First-principles data

formula & space group & case & theory & remark & atomic volume [Å³ per atom] & expt. \\
\hline
hexagonal MoPI & P$\bar{6}$m2 & under an applied pressure of 1 GPa & rev-vdW-DF2 & - & 20.3 & - \\
trigonal InAlN$_2$ & P3m1 & +1% isotropic strain within the (0001) plane & PBE & - & 13.4 & - \\
monoclinic GeSi$_2$O$_6$ & C2 & -1.6% isotropic strain within the (001) plane & PBEsol & - & 12.7 & - \\
InGaO3 & R-3 & +2% biaxial strain in the (0001) plane & PBE+D3(BJ) & - & 11.8 & unstrained InGaO3 (P63/mmc): volume 11.42 Å³/atom (diffraction) \\
orthorhombic TaTi$_3$Si$_4$ & Pmmm & +1.2% isotropic strain within the (100) plane & LDA & - & 14.4 & - \\
Hf3ZrC4 & R-3m & -0.75% uniaxial strain along [0001] & PBE & - & 12.7 & - \\
trigonal VSn$_2$Se$_6$ & P$\bar{3}$m1 & - & PBE+D3(BJ) & - & 23.3 & - \\
Ru2MnPt3Ni2 & Cmmm & - & PET-OMat-S (machine-learned potential) & - & 13.6 & - \\
tetragonal La$_2$ScAlO$_6$ & P4/mmm & - & PBEsol & - & 11.9 & - \\
Sr2GaNbO6 & P4/mmm & - & PW91 & - & 13.0 & - \\
Cs4Sn3S3 & Fmm2 & - & PET-OMat-S (machine-learned potential) & - & 43.0 & - \\
trigonal Ga$_4$SeS$_3$ & P3m1 & +2.4% isotropic strain within the (0001) plane & PET-OMAD-S+D3(BJ) (machine-learned potential) & - & 21.6 & - \\
tetragonal LaVZn$_2$ & P4/mmm & - & r2SCAN & not the ground state; doubtful & 20.0 & - \\
tetragonal K$_2$TaNbS$_6$ & P4/m & under an applied pressure of 6 GPa & MACE-MPA-0 (machine-learned potential) & - & 21.3 & - \\
Ba2RuTaO6 & P4/mmm & - & PBEsol & - & 13.2 & - \\
HfTi7N8 & P2/m & -1% biaxial strain in the (100) plane & PET-OMAD-S (machine-learned potential) & - & 9.4 & - \\
MoNiGe4 & R-3m & - & PBEsol & - & 16.2 & - \\
Cu5CoSn2 & Pmm2 & at 2.5 GPa & PBE & - & 13.9 & - \\
CrReO6 & P4/mmm & - & r2SCAN & - & 12.4 & - \\
monoclinic Sn$_8$S$_3$Se$_3$Te$_2$ & Pm & +3% axial strain in the [100] direction & rev-vdW-DF2 & - & 28.2 & - \\
PbSiCSn & P3m1 & - & PBE & - & 23.1 & - \\
GeTiO3 & Pm-3m & - & PBEsol & - & 11.3 & - \\
Fe3Co2Pd2 & R3m & - & LDA & - & 11.7 & - \\
orthorhombic Mn$_3$Ni$_2$AgP$_3$ & Amm2 & +1.6% isotropic strain within the (001) plane & PBEsol & - & 12.2 & - \\
hexagonal gadolinia & - & +2% isotropic strain within the (0001) plane & rigid-ion Morse (force field) & - & 15.1 & unstrained Gd2O3 (Ia-3): volume 15.70 Å³/atom (diffraction) \\
wurtzite SiGe & P63mc & +2% uniaxial strain along [1-100] & Tersoff (force field) & - & 21.5 & - \\
Mo3SnS8 & P-6m2 & - & rev-vdW-DF2 & - & 18.9 & - \\
hexagonal Pt$_2$Mg$_3$ & P6$_3$/mmc & - & PBEsol & - & 19.7 & - \\
tetragonal Cd$_3$SeTe$_2$ & I$\bar{4}$m2 & under an applied pressure of 4.5 GPa & PBEsol & - & 29.6 & - \\
NbW & Cmmm & - & PBE & - & 16.9 & - \\
LaMn2Ge2 & I4/mmm & - & PBE & - & 18.3 & - \\
Ge2Si & C2/m & at 8 GPa & PBE & - & 20.7 & - \\